Task: estimate the GGA-PBEsol result for RhPd(101̄1) [R3̄m, #166] (4.7 Å slab).
Answer: workfunction 5.23 eV

Q: What does DFT-LDA give for the (0001) surface of 4H-Ag [P63/mmc] (7.1 Å film)?
A: The workfunction is 4.84 eV.
Experiment gives Ag (phase not stated) a work function of 4.6 eV (polycrystal, Richardson value with fitted prefactor, thermionic emission).

Task: estimate the PBE+D3(BJ) result for I incorporated on the Te sublattice (site 3 of 6) in a sheet of BiSb₃Te₆ (1 of 18 replaced) (remark: doubtful).
Answer: workfunction 4.29 eV

Task: estimate the GGA-PBE result for ZrP₂(010) [Pnma, #62] (7.0 Å slab).
Answer: workfunction 4.46 eV

Q: What does GGA-PBE give for Cu₄Al(0001) [R3̄m, #166] (10.4 Å slab)?
A: The workfunction is 4.76 eV.

Q: What does GGA-PBE give for the (010) surface of Ga [Cmce] (11.6 Å film)?
A: The workfunction is 4.36 eV.
In experiments on Ga (Cmce), the work function is 4.16 eV (mean of literature values, surface cleanliness less certain).

Q: What does rev-vdW-DF2 give for MnCu(101̄0) [R3̄m, #166] (4.2 Å slab) (remark: doubtful)?
A: The workfunction is 4.65 eV.

Task: estimate the GGA-PBEsol result for SnHfGe₂(112̄0) [R3m, #160] (8.7 Å slab) (remark: doubtful: the cells may differ in a second way, such as a distortion that only some of them made, so their differences needn't come from the stated change).
Answer: workfunction 4.62 eV

Q: What does PBEsol+D3(BJ) give for the (11-20) surface of In3AsSb2 [P-3m1] (8.2 Å film)?
A: The workfunction is 4.55 eV.

Q: What does GGA-PBE give for a (100) film of CoCuAl (about 7 Å thick, with Sn for the outermost Al) (remark: doubtful)?
A: The workfunction is 4.34 eV.

Q: What does GGA-PBE give for Sr₂Ag₂AsPb(112̄0) [P6̄m2, #187] (9.4 Å slab)?
A: The workfunction is 3.67 eV.

Task: estimate the rSCAN result for a film, in (110) orientation, of Mo (around 9 Å in thickness).
Answer: workfunction 4.73 eV

Task: estimate the GGA-PBE result for ordered W₀.₅Mo₀.₅Si₂(010) [Cmmm, #65] (3.9 Å slab).
Answer: workfunction 4.48 eV

Task: estimate the GGA-PBE result for a film, in (001) orientation, of Ta₂VC₃ (film thickness ~14 Å, {110}-oriented with respect to the parent cubic axes, Mo in place of the outermost Ta).
Answer: workfunction 4.32 eV

Q: What does RPBE give for a film, in (100) orientation, of ordered Ti₀.₅Zr₀.₅ (film thickness ca. 8 Å, Miller–Bravais indices {11-20} in the underlying hexagonal lattice)?
A: The workfunction is 3.01 eV.

Q: What does GGA-PBE give for SiC(101̄0) [P6₃/mmc, #194] (12.4 Å slab)?
A: The workfunction is 5.92 eV.
Experimentally, SiC (hexagonal (listed as wurtzite), P63mc) has a work function of 4.4 eV.

Task: estimate the DFT-LDA result for a freestanding sheet of 3R-NbSe₂ (1L).
Answer: workfunction 5.77 eV
Experimentally, NbSe2 (P63/mmc) has a work function of 5.9 eV.

Q: What does LAK give for the (100) surface of FeTeS [Pmn21] (5.4 Å film) (remark: doubtful)?
A: The workfunction is 4.90 eV.

Q: What does GGA-PBEsol give for NbPt₂(010) [Immm, #71] (6.0 Å slab)?
A: The workfunction is 4.26 eV.

Q: What does optB86b-vdW give for P incorporated on the S sublattice (next to 1 Mo and 2 Ta) in a sheet of TaMoS₄ (4.17% P doping)?
A: The workfunction is 6.08 eV.

Q: What does GGA-PBE give for Pb₄SnSe₅(100) [I4/mmm, #139] (6.4 Å slab)?
A: The workfunction is 4.05 eV.

Task: estimate the DFT-LDA result for a film, in (001) orientation, of TiAl₂ (around 12 Å in thickness).
Answer: workfunction 4.48 eV

Task: estimate the GGA-PBEsol result for the (001) surface of Ru2GeSi [P21] (4.8 Å film).
Answer: workfunction 4.78 eV

Q: What does GGA-PBE give for a (100) film of TiSe (about 10 Å thick, with S for the outermost Se)?
A: The workfunction is 4.70 eV.

Q: What does DFT-LDA give for a freestanding sheet of ZrTe₂ [P3̄m1, #164] (4 layers thick)?
A: The workfunction is 5.13 eV.

Task: estimate the GGA-PBE result for a film, in (100) orientation, of ordered Sn₀.₅Si₀.₅ (around 11 Å in thickness).
Answer: workfunction 4.30 eV

Task: estimate the GGA-PBEsol result for AuCuSn₂(112̄0) [P3̄m1, #164] (4.2 Å slab).
Answer: workfunction 4.55 eV

Task: estimate the GGA-PBE result for face-centered cubic Co(111) (6.1 Å slab).
Answer: workfunction 4.97 eV
As measured, Co (fcc, Fm-3m) has a work function of 5 eV.

Q: What does revPBE give for TaSi₂(001) [I4/mmm, #139] (12.2 Å slab)?
A: The workfunction is 4.23 eV.
Experimentally, TaSi2 (P6222) has a work function of 4.71 eV (298 K).

Task: estimate the DFT-LDA result for TiCo₆Ge₆(101̄1) [P6/mmm, #191] (11.4 Å slab).
Answer: workfunction 4.82 eV

Q: What does PBE+rVV10L give for the (010) surface of Nb2AsP [Imm2] (5.1 Å film)?
A: The workfunction is 4.47 eV.

Q: What does RPBE give for the neutral Te vacancy (6-fold site) in a sheet of Sb₂Te₃ (biaxial strain ε∥ = -2%, cell size 45 atoms)?
A: The workfunction is 4.13 eV.